DFT results

crystal; space group; theory; atomic volume [Å³/atom]; experimental value
LaAu4; I4/mmm; r²SCAN+rVV10; 21.3; -
MAB phase AlMo₂B₂; -; DFT-r2SCAN; 11.1; -
ReVO₆; Pm, monoclinic; DFT-r2SCAN; 12.9; -
PtCo₂CaO₆; Cmmm, orthorhombic; DFT-r2SCAN; 10.2; -
Zn₂SeCl₂; C2, monoclinic; r²SCAN+rVV10; 24.4; -
ThY₂SbO₄; P4/mmm, tetragonal; r²SCAN+rVV10; 17.7; -
MnAs₂; Pnnm, orthorhombic; DFT-PBE; 16.0; -
Cs2S2O8; C2/m; r²SCAN+rVV10; 20.4; Cs2S2O8 (P21/c): volume 18.15 Å³/atom (diffraction)
HfK₂F₆; P3̄m1, trigonal; DFT-r2SCAN; 15.6; -
Li₄NaSb; P6/mmm, hexagonal; DFT-r2SCAN; 20.3; -
AgPd₂H₂; I4/mmm, tetragonal; DFT-r2SCAN; 10.8; -
PbTeI₆; R3̄, rhombohedral; rev-vdW-DF2; 41.6; -
Li2PtO2; Immm; DFT-PBEsol; 10.4; -
MoLiS₂; P1̄, triclinic; DFT-r2SCAN; 15.4; volume 15.02 Å³/atom (diffraction)
Sn₉Cu₈NiMg₉; P31m, trigonal; DFT-r2SCAN; 19.5; -
TiBaS₃; P6₃mc, hexagonal; DFT-r2SCAN; 23.4; TiBaS3 (P63/mmc): volume 22.92 Å³/atom (diffraction)
Zn₄Pr₂BaS₈; P2/m, monoclinic; DFT-r2SCAN; 25.4; -
NbReO6; I4; r²SCAN+rVV10; 13.6; -
Cu₂KSe₂; I4/mmm, tetragonal; r²SCAN+rVV10; 20.9; Cu2KSe2 (Fmmm): volume 21.91 Å³/atom (diffraction)
GaSe; C2/m, monoclinic; r²SCAN+rVV10; 25.7; GaSe (P63/mmc): volume 24.24 Å³/atom (diffraction)
RuMgSb; F4̄3m, cubic; DFT-r2SCAN; 19.8; -
Zr2TcIn; P4/mmm; DFT-r2SCAN; 19.9; -
NaMnBi; Cmcm; r²SCAN+rVV10; 25.1; -
Re₃Mo₅; Im3̄m, cubic; DFT-r2SCAN; 15.3; -